{"formula": "rubidium lead trifluoride", "sg": "Cmcm, No. 63", "xc": "HSE06", "calculated bandgap [eV]": 4.67}
{"formula": "hafnium diphosphide", "sg": "Pnma, No. 62", "xc": "r²SCAN+rVV10", "elastic shear modulus [GPa]": 96, "modulus of elasticity [GPa]": 234}
{"formula": "F₂K", "sg": "I4/mmm, No. 139", "xc": "r2SCAN", "remark": "the magnetic order is undecided", "maximum on-site magnetic moment [Bohr magnetons]": 0.48, "J_s [T]": 0.24, "energy change from FM to the most stable non-FM ordering [meV per magnetic atom]": 0.0}
{"formula": "Pb₂SeTe", "sg": "R3̄m, No. 166", "xc": "r²SCAN+rVV10", "heat of formation [eV/atom]": -0.57}
{"formula": "C₄FeN₄Ni", "sg": "Cmmm, No. 65", "xc": "r2SCAN", "cell volume per atom [A^3/atom]": 16.6}
{"formula": "AlCaPt", "sg": "Pnma, No. 62", "xc": "PBE", "cell volume per atom [A^3/atom]": 20.3, "lab value": "volume = 19.82 Å³/atom (293 K, diffraction)"}
{"formula": "calcite-type chromium orthoborate", "xc": "HSE06", "calculated minimum direct band gap [eV]": 4.70}
{"formula": "L21 MgNi₂Sb", "xc": "PBE", "cell volume per atom [A^3/atom]": 14.8, "lab value": "volume = 13.84 Å³/atom (diffraction)"}
{"formula": "AlLi₂O₄Sc", "sg": "I4̄m2, No. 119", "xc": "r2SCAN", "heat of formation [eV/atom]": -3.04}
{"formula": "B₃V₂", "sg": "Cmcm, No. 63", "xc": "r2SCAN", "cell volume per atom [A^3/atom]": 8.2, "lab value": "volume = 8.41 Å³/atom (diffraction)"}
{"formula": "F₆TiZr", "sg": "Fm3̄m, No. 225", "xc": "r²SCAN+U", "density [g/cm^3]": 2.98, "decomposition energy (negative if stable) [meV per atom]": 34}
{"formula": "GeLaTe", "sg": "I4/mmm, No. 139", "xc": "PBE", "heat of formation [eV/atom]": -0.96}
{"formula": "NaFePd2O6", "sg": "P21/m", "xc": "r²SCAN+U", "cell volume per atom [A^3/atom]": 13.0}
{"formula": "Na₃O₈Sc₄Ti₂", "sg": "R3̄m, No. 166", "xc": "r2SCAN", "density [g/cm^3]": 3.96, "decomposition energy (negative if stable) [meV per atom]": 49, "cohesion energy [eV/atom]": 5.93, "electronic density of states at the Fermi level N(E_F) [per eV per atom]": 0.11}
{"formula": "tantalum orthoborate", "sg": "I4₁/amd, No. 141", "xc": "r²SCAN+rVV10", "net spin moment [Bohr magnetons per atom]": 0.00}
{"formula": "AlCaLiN₂", "sg": "P2₁/c, No. 14", "xc": "HSE06", "calculated minimum direct band gap [eV]": 4.04}
{"formula": "Ge₆Ru₇Zr₄", "sg": "Im3̄m, No. 229", "xc": "r2SCAN", "cell volume per atom [A^3/atom]": 15.8}
{"formula": "AgGaP₂Se₆", "sg": "P3̄1c, No. 163", "xc": "r²SCAN+rVV10", "density [g/cm^3]": 5.03, "decomposition energy (negative if stable) [meV per atom]": 6, "cohesion energy [eV/atom]": 3.22, "lab value": "AgGaP2Se6 (β, trigonal): density = 5.05 g/cm³ (calculated from lattice parameters, X-ray density)"}
{"formula": "magnesium metaborate", "sg": "P2₁/c, No. 14", "xc": "PBE0", "heat of formation [eV/atom]": -2.60}
{"formula": "BaLi₂O₄Pb", "sg": "I4̄2m, No. 121", "xc": "r2SCAN", "net spin moment [Bohr magnetons per atom]": 0.00}
{"formula": "V11Al5", "sg": "Pm-3m", "xc": "r2SCAN", "maximum on-site magnetic moment [Bohr magnetons]": 1.88, "J_s [T]": 0.00, "unsigned degree of spin polarisation at E_F [%]": 0.0}
{"formula": "Ca₃Na₂O₉Ta₂", "sg": "R32, No. 155", "xc": "r2SCAN", "net spin moment [Bohr magnetons per atom]": 0.00}
{"formula": "Cl₄PbTl₂", "sg": "I4̄2d, No. 122", "xc": "HSE06", "calculated bandgap [eV]": 3.29}
{"formula": "O₆Sr₂TeZn", "sg": "P2₁/c, No. 14", "xc": "r2SCAN", "density [g/cm^3]": 6.13, "decomposition energy (negative if stable) [meV per atom]": 6, "cohesion energy [eV/atom]": 4.67}
{"formula": "Fe₂MnTa₃", "sg": "P4/mmm, No. 123", "xc": "r2SCAN", "maximum on-site magnetic moment [Bohr magnetons]": 1.60, "J_s [T]": 0.26, "unsigned degree of spin polarisation at E_F [%]": 55, "energy change from FM to the most stable non-FM ordering [meV per magnetic atom]": 34}
{"formula": "iron monoxide", "sg": "I4̄m2, No. 119", "xc": "r²SCAN+rVV10", "density [g/cm^3]": 5.18, "decomposition energy (negative if stable) [meV per atom]": 249, "cohesion energy [eV/atom]": 5.10, "lab value": "FeO (Fm-3m): density = 6 g/cm³ (300 K), cohesive energy = 4.84 eV per atom"}
{"formula": "CdNa₂Te₅Y₂", "sg": "P3m1, No. 156", "xc": "r²SCAN+rVV10", "density [g/cm^3]": 5.07, "decomposition energy (negative if stable) [meV per atom]": 18, "cohesion energy [eV/atom]": 3.83}
{"formula": "MnPaSi₂", "sg": "Pnma, No. 62", "xc": "r2SCAN", "heat of formation [eV/atom]": -0.54}
{"formula": "ZrNi3B2", "sg": "P6/mmm", "xc": "r2SCAN", "density [g/cm^3]": 7.63, "cohesion energy [eV/atom]": 5.81, "electronic density of states at the Fermi level N(E_F) [per eV per atom]": 0.659}
{"formula": "perovskite CrMn₂O₆Sb", "xc": "r²SCAN+U", "density [g/cm^3]": 5.92, "decomposition energy (negative if stable) [meV per atom]": 25}
{"formula": "YB4", "sg": "P4/mbm", "xc": "PBEsol, at 300 K with vibrations", "finite-temperature volume V at 300 K (DFT-PBEsol, vibrations included) [A^3/atom]": 10.08, "lab value": "volume = 10.16 Å³/atom (diffraction)"}
{"formula": "InPtTm", "sg": "P6̄2m, No. 189", "xc": "PBE", "bulk elastic modulus [GPa]": 104}